* Al1 Bi1 O3 (R32): GGA-PBE computed Eg 1.30 eV
* Ga3AlN4 (Pm), -2.25% biaxial strain in the (001) plane, other dimensions held: HSE06@PBE computed Eg 4.07 eV; vs experimental value: Ga3AlN4 (alloy, P63mc): band gap = 3.95 eV (film, 106 nm, 300 K, spectroscopic ellipsometry)
* Nb1 O5 Ta1 (Pmn2_1), +3% biaxial strain parallel to (001), zero out-of-plane strain: HSE06@PBE computed Eg 4.16 eV
* Cl6 In1 K3 (Fm-3m), at p = 3 GPa: r²SCAN computed Eg 4.85 eV
* Cu1 Pt3 (Pmmm), uniaxial strain ε = +2.4% along [001]: GGA-PBE computed Eg 0.00 eV
* Mg1 O3 Si1 (R32), uniaxial strain ε = -1.2% along [1-100]: PBE+D3(BJ) computed Eg 4.91 eV; vs experimental value: unstrained Mg1 O3 Si1 (enstatite, Pbca): band gap = 8.8 eV (300 K, normal-incidence specular reflectance)
* Mo1 S8 Sn1 Zr2 (P2/m): SCAN computed Eg 0.00 eV
* ZrTiSb2Br2, sheet, on the lattice of ZrTiAs2Br2: revPBE computed Eg 0.00 eV
* CdHgO2 (P4/mmm), -1.5% biaxial strain in the (001) plane: GGA-PBE computed Eg 0.00 eV
* Fe2 Mn1 Pd4 Pt5 (Pmm2), lattice fixed to that of MnFe2Pd4Ni5: GGA-PBEsol computed Eg 0.00 eV
* In1 N2 Sc1 (R-3m): HSE computed Eg 3.13 eV
* Al1 As3 In2 (P3m1), lattice fixed to that of In2AlP3: HSE06@PBE computed Eg 1.58 eV
* C1 O8 Si2 Sn1 (Immm): mBJ computed Eg 3.84 eV
* Ti2Pt2GeSi (R3m): optB88-vdW computed Eg 0.99 eV
* As1 Ba2 Bi1 Cd2 F2 (P4mm): HSE06@PBE computed Eg 1.05 eV
* Ba2 Ca2 Hg1 O8 Zn3 (P4/mmm), +1.6% axial strain along [100] at fixed cross-section: r²SCAN computed Eg 0.00 eV